Calculations on rhombohedral Bi2AlFeO6 (bismuth aluminum iron oxide) in R3 (+3% uniaxial deformation along [0001], cell otherwise fixed) with PBEsol (remark: not the ground state) yield a magnetic moment of 0.50 μB/atom. Calculations on triclinic MnZnO2 (manganese zinc oxide) in P1 with PBE yield a magnetic moment of 0.00 μB/atom. With PBE, we obtain for rhombohedral MoCo intermetallic in R-3m (lattice parameters set to MoRu values) a magnetic moment of 0.58 μB/atom. With PBE+U, we obtain for orthorhombic NaVFeF7 (sodium vanadium iron fluoride) in Cmcm a magnetic moment of 0.00 μB/atom. Calculations on tetragonal Fe5Co2MnNi2 intermetallic in P4/mmm (ε_[100] = -1%, uniaxial) with PBEsol yield a magnetic moment of 1.88 μB/atom. Calculations on tetragonal Pb2TiRuO6 (lead titanium ruthenium oxide) in I4/m (ε_[001] = +0.8%, uniaxial) with PBEsol yield a magnetic moment of 0.20 μB/atom. With PBE, we obtain for orthorhombic SRO in Imma ((001) in-plane biaxial strain of +1.5%, no out-of-plane cell relaxation) a magnetic moment of 0.39 μB/atom. In the lab, unstrained SrRuO3 (orthorhombic) shows a saturation moment per atom of 0.28 μB (low temperature). With PBEsol, we obtain for trigonal CrTiNbN3 (chromium titanium niobium nitride) in P-3m1 (ε_[0001] = +2.4%, uniaxial) a magnetic moment of 0.36 μB/atom. Calculations on RbFe2TaO6 in Imm2 with PBE+U yield a magnetic moment of 0.00 μB/atom. Calculations on orthorhombic Fe3RhCo2 intermetallic in Pmma (+1.6% uniaxial deformation along [001], cell otherwise fixed) with PBE yield a magnetic moment of 2.20 μB/atom. With PBE, we obtain for cubic Fe2NiSi (iron nickel silicide) in F-43m a magnetic moment of 1.13 μB/atom. Experiment gives it a saturation moment per atom of 1.025 μB (inverse Heusler, Hg2CuTi type, SQUID magnetometry). Calculations on MnFePd2 in I-4m2 (on the lattice of MnFeNi2) with PBE yield a magnetic moment of 1.69 μB/atom. With PBE, we obtain for hexagonal Ru5Co intermetallic in P-6m2 (lattice parameters set to Ru5Ir values) a magnetic moment of 0.22 μB/atom. Calculations on orthorhombic BaCoOSe in Cmcm with LDA yield a magnetic moment of 0.71 μB/atom. Calculations on trigonal LaCrTeO6 in P-31c (ε_[11-20] = +1.5%, uniaxial) with PBEsol yield a magnetic moment of 0.33 μB/atom. Calculations on cubic ordered Ta0.5Nb0.5Co2 in F-43m (ferromagnetic order) with LDA yield a magnetic moment of 0.00 μB/atom.